Simulation summary

| Compound | Space group | Case | experimental value | Functional | Remark | V/N [Å³ per atom] |
|---|---|---|---|---|---|---|
| lanthanum cobalt nickel oxide (LaCo4Ni3O12) | Im-3 | - | - | PBE+U | - | 9.8 |
| B5N3As2 | Imm2 | - | - | GFN1-xTB (tight binding) | - | 8.6 |
| Na-Mg-Sc compound NaMg4Sc | F-43m | under uniaxial strain of -2.4% in the [111] direction | - | SevenNet-0 (machine-learned potential) | - | 25.3 |
| Ti4CrFe2Co | R3m | - | - | SevenNet-0 (machine-learned potential) | - | 13.2 |
| ordered Ge0.5Sn0.5V2C2 | P3m1 | - | - | GGA-PBEsol | - | 13.2 |
| titanium vanadium silicide (Ti3VSi8) | Amm2 | - | - | BLYP | - | 15.1 |
| lutetium titanium oxide (Lu4Ti3O12) | R-3 | at 8 gigapascals | - | r2SCAN meta-GGA | - | 10.6 |
| SiO2 | I4/mmm | -1% uniaxial strain along [100] | unstrained SiO2 (P3221): volume 12.58 Å³/atom (298 K, diffraction) | PET-OMAD-S (machine-learned potential) | - | 17.6 |
| fcc iridium | - | - | volume 14.15 Å³/atom (diffraction) | GGA-PBE | - | 14.5 |
| ordered Hf0.25Zr0.75C | Pm-3m | under uniaxial strain of -1% in the [111] direction | - | r2SCAN meta-GGA | - | 12.8 |
| KCsTeCl6 | F-43m | - | - | PET-MAD-S 1.6 (machine-learned potential) | - | 30.9 |
| yttrium scandium indium nitride (YScInN3) | I4mm | - | - | PET-OMat-S+D3(BJ) (machine-learned potential) | - | 12.9 |
| ZnZrSb2 | R3m | - | - | PET-OMAD-S (machine-learned potential) | - | 30.6 |
| ordered Cd0.2Zn0.8S | R3m | under uniaxial strain of +1% in the [0001] direction | - | PET-OMat-S (machine-learned potential) | - | 21.4 |
| Zn5CdS3Se3 | Cm | - | - | GGA-PBEsol | - | 21.7 |
| indium gallium aluminum antimonide (In2Ga3AlSb6) | P3m1 | -0.5% isotropic strain within the (0001) plane | - | GGA-PBEsol | - | 30.3 |
| MoP (molybdenum monophosphide) | P-6m2 | +2.4% isotropic strain within the (0001) plane | unstrained MoP (P-6m2): volume 14.35 Å³/atom (diffraction) | rSCAN | - | 14.9 |
| Al3PAs2 | Imm2 | +1% uniaxial strain along [010] | - | GGA-PBEsol | - | 22.1 |
| PtSn4-type Sn4Ir | - | +1.5% isotropic strain within the (001) plane | unstrained Sn4Ir (I41/acd): volume 22.66 Å³/atom (diffraction) | MACE-MPA-0 (machine-learned potential) | - | 24.0 |
| lithium niobium sulfide (LiNbS3) | P4mm | - | - | GGA-PBE | doubtful: it relaxed to a cell whose proportions differ from the given one's by over 8% | 27.7 |
| ordered Ti0.5Zr0.5O2 | I4_1/a | - | - | MACE-MPA-0+D3(BJ) (machine-learned potential) | - | 11.0 |
| iron cobalt nickel silicide (FeCoNi2Si8) | P4mm | - | - | PET-OMat-S (machine-learned potential) | - | 13.0 |
| Pt2Ni2GeSi3 | Pm | +1% uniaxial strain along [100] | - | GGA-PBE | - | 14.2 |
| Ti2S2Te | I4_1md | - | - | PET-OMat-S (machine-learned potential) | - | 22.6 |
| Ca2NbSnO6 | I4/m | at 5 GPa | - | r2SCAN meta-GGA | - | 12.3 |
| InAlBi2 | R3m | +1.6% biaxial strain in the (0001) plane | - | revTPSS | - | 36.1 |
| ruthenium hafnium tantalum silicide (Ru4HfTaSi4) | P4/mmm | - | - | GGA-PBEsol | - | 14.9 |
| La2O2Te (lanthanum oxytelluride) | I4/mmm | - | volume 22.13 Å³/atom (diffraction) | r2SCAN meta-GGA | - | 22.4 |
| ordered W0.5Mo0.5Si2 | Cmmm | - | - | PET-OMAD-S (machine-learned potential) | - | 13.3 |
| RhO2 (rhodium(IV) oxide) | P4_2/mnm | under uniaxial strain of +1.5% in the [110] direction | - | DFT-LDA | - | 10.1 |
| 1T-SnSe2 | P-3m1 | - | volume 25.64 Å³/atom (diffraction) | optB88-vdW | - | 27.5 |
| ordered Cd0.75Zn0.25Se | P3m1 | - | - | Stillinger-Weber (force field) | - | 26.3 |